Simulation summary

EAM (force field) predicts that CoCu2Al2 (R3m) (-1% biaxial strain in the (0001) plane) has a volume of 13.4 Å³/atom.
PET-OMAD-S+D3(BJ) (machine-learned potential) gives In2Ga2Se3Te (#8) ((100) plane strained biaxially by +2%) a volume of 27.0 Å³/atom.
DFT-PBEsol predicts that CuAuRe2O8 (I-4) has a volume of 13.1 Å³/atom.
rigid-ion Morse (force field) predicts that SrTiGeO5 (P21/c) (-2.4% biaxial strain in the (001) plane) (remark: doubtful) has a volume of 12.7 Å³/atom. In experiments on unstrained SrTiGeO5 (P21/c), the volume is 12.75 Å³/atom (diffraction).
DFT-PBEsol gives TiO2 (#154) a volume of 19.7 Å³/atom. As measured, TiO2 (P42/mnm) has a volume of 10.41 Å³/atom (diffraction).
vdW-DF-cx gives FeB3N4 (#187) a volume of 9.7 Å³/atom.
DFT-PBE predicts that Ta4WVC6 (#156) has a volume of 10.7 Å³/atom.
optB86b-vdW gives Mg2Zn3S4Se (#160) a volume of 21.6 Å³/atom.
LAK gives Li2LuBiS4 (#12) a volume of 21.2 Å³/atom.
rVV10 predicts that B3N2P (#194) has a volume of 11.6 Å³/atom.
DFT-r2SCAN predicts that Pb2SeTe (#99) (uniaxially strained by +1% along [001]) has a volume of 33.0 Å³/atom.
DFT-PBEsol gives RbAuO2 (#63) ((001) plane strained biaxially by +1.6%) a volume of 22.1 Å³/atom. When unstrained RbAuO2 (Cmcm) is measured, the volume is 20.89 Å³/atom (diffraction).
DFT-PBE gives Sr2BiNbO6 (Amm2) a volume of 23.9 Å³/atom.
DFT-PBEsol predicts that TiTaCo2Al8 (Imm2) (+1% biaxial strain in the (001) plane) has a volume of 14.4 Å³/atom.
PET-OMat-S (machine-learned potential) gives W4Mo3N7 (P-6m2) (P-6m2 order with 14% unlike pairs) a volume of 10.3 Å³/atom.
PET-MAD-S 1.6 (machine-learned potential) gives hexagonal GeSb2Te4 (#166) a volume of 29.9 Å³/atom.